DFT results

* Co2Al9 [P21/c]: PW91 calculated band gap 0.00 eV
* tetragonal AuTh2 [I4/mcm]: optB86b-vdW density of states within about 0.2 eV of the Fermi level 1.276 states/eV per atom
* rhombohedral NaRbO8I2 [R-3m]: SevenNet-l3i5+D3(BJ) (machine-learned potential) elastic constant C11 30.74 GPa, elastic constant C12 8.22 GPa, elastic constant C13 6.77 GPa, elastic constant C33 52.45 GPa, elastic constant C44 0.68 GPa
* bcc Fe [Im-3m], +1.5% biaxial strain in the (111) plane: DFT-LDA volume 10.8 Å³ per atom; vs measured: unstrained Fe (Im-3m): volume = 11.78 Å³/atom (298 K, diffraction)
* tetragonal NiFe [P4/mmm], in the FePd lattice: DFT-LDA magnetic moment 1.76 μB per atom; vs measured: unstrained Fe0.5Ni0.5 (alloy, Fm-3m): saturation moment per atom = 1.69 μB (experimental value quoted from Swartzendruber et al.)
* L11 CuPt: DFT-LDA volume 13.0 Å³ per atom
* hexagonal Co6WTa [P-6m2]: optB88-vdW density of states within about 0.2 eV of the Fermi level 1.020 states/eV per atom
* tetragonal Sc2YN3 [I4/mmm]: PET-MAD-S 1.6 (machine-learned potential) lowest optical phonon at the zone centre (negative if imaginary) 170.7 cm⁻¹
* HgMnSeTe [P3m1]: PBE0 calculated band gap 1.49 eV
* tetragonal TaSiGe2 [P-4m2]: DFT-LDA volume 22.6 Å³ per atom
* cubic NiAs2 [Fm-3m], uniaxially strained by +0.5% along [110]: DFT (PBEsol) lowest optical phonon at the zone centre (negative if imaginary) 167.8 cm⁻¹
* monoclinic HfGeO4 [Pc]: DFT (PBEsol) density 8.426 g/cm³, mean distance to the nearest neighbour 1.868 Å, lattice constant a 4.835 Å, lattice constant b 4.899 Å, lattice constant c 5.276 Å, β of the conventional cell 96.32 °
* Al2NCl, atomically thin sheet: PW91 ionization energy 5.37 eV
* hexagonal MoNi [P-6m2]: SevenNet-0 (machine-learned potential) lowest optical phonon at the zone centre (negative if imaginary) 114.8 cm⁻¹
* h-BN, uniaxial strain ∥ [1-100]: +1.5%, transverse dimensions constant: rev-vdW-DF2 energy relative to the unstrained cell 5.284 meV/atom, uniaxial stress, positive in tension 12.79 GPa
* α-CdSO4, (001) in-plane biaxial strain of +3%: r2SCAN meta-GGA lowest optical phonon at the zone centre (negative if imaginary) 59.59 cm⁻¹